Calculated properties

With PBE+D3(BJ), we obtain for ordered Ga0.5Al0.5Bi in P-4m2 a lowest zone-center optical phonon frequency (negative if imaginary) of 31.65 cm-1.

Calculations on Al2GaInN4 in P-42m (biaxial ε∥ = +0.5%, (001) plane) with DFT-PBEsol yield a strain-induced change in total energy of 0.387 meV atom⁻¹ and an avg. in-plane stress (+ = tension) of 1.116 GPa.

Calculations on MoTaN2 in Pmm2 with DFT-PBE yield a ΔEf of -0.7 eV/atom.

With DFT-r2SCAN, we obtain for ZnFeO2 in C2/m (remark: not the ground state; doubtful: it includes the strain energy of another functional's geometry) a ΔEf of -1.4 eV/atom.

With Tersoff (force field), we obtain for ordered Ge0.25Si0.75 in R3m (biaxial ε∥ = +1.2%, (0001) plane) (remark: without LO-TO splitting) a maximum zone-center phonon frequency (no LO-TO splitting) of 505 cm-1. As measured, Ge0.25Si0.75 (diamond-type random alloy, Fd-3m) has a highest zone-centre phonon of 502 cm⁻¹ (film, 300 K, Raman scattering).

Calculations on CuTlAl in Fmmm with AM05 yield a density of states within about 0.2 eV of the Fermi energy of 0.376 states/eV per atom.

Calculations on CuPt-ordered In0.5Ga0.5As in R3m (biaxial ε∥ = +1.5%, (0001) plane) with DFT-PBEsol yield an ε⊥ (normal to the (0001) plane) of -0.831 %.

Calculations on SiO2 in Fddd (biaxial ε∥ = +1%, (001) plane) with DFT-PBEsol yield a calculated direct gap Eg,dir of 5.558 eV. In experiments on unstrained SiO2 (P42/mnm), the optical gap is 8.75 eV (single crystal, 290 K, optical absorption threshold).

Calculations on ZrHf4CN4 in Imm2 (biaxial ε∥ = -0.8%, (001) plane) with MACE-MPA-0 (machine-learned potential) yield a V/N of 12 Å^3/atom.

With PBE+D3(BJ), we obtain for γ-GaSe a theoretical density of 5.056 g/cc, an avg. NN distance rNN of 2.460 angstrom, a unit-cell parameter a of 3.773 angstrom, a lattice parameter c of 23.76 angstrom and a minimum nearest-neighbour distance for Ga of 2.444 angstrom. In experiments on it, a = 3.74, c = 23.86 Å (hexagonal, c = 23.86 polytype). In experiments on GaSe (hexagonal, layered), the density is 5.03 g/cm³.

With PET-OMat-S (machine-learned potential), we obtain for Ge2Ga2Te5 in P-3m1 a lowest zone-center optical phonon frequency (negative if imaginary) of -61.97 cm-1.

Calculations on TiNbCN in R3m with DFT (LDA) yield a density of states within about 0.2 eV of the Fermi energy of 0.350 states/eV per atom and an average band velocity magnitude at EF of 6.176 10⁵ m/s.

With rigid-ion Morse (force field), we obtain for Ti2ZrBa3O9 in Cmmm (+0.8% uniaxial strain parallel to [100]) a strain-induced change in total energy of 0.684 meV atom⁻¹ and a tension-positive uniaxial stress of 2.028 GPa.

Calculations on Co7V4Ge6 in Im-3m with DFT (LDA) (remark: without LO-TO splitting) yield a maximum zone-center phonon frequency (no LO-TO splitting) of 352 cm-1.

With DFT-PBEsol, we obtain for Cu2Ni3Co2 in Cm (-0.8% uniaxial strain parallel to [001]) a longest Cu–X distance (X = first-shell neighbor) of 2.537 angstrom and a ⟨ε⊥⟩ of 0.292 %.

With HSE06+SOC, we obtain for cubic BaF2 in Fm-3m a calculated band-gap energy of 8.6 eV. As measured, it has a band gap of 10.5 eV.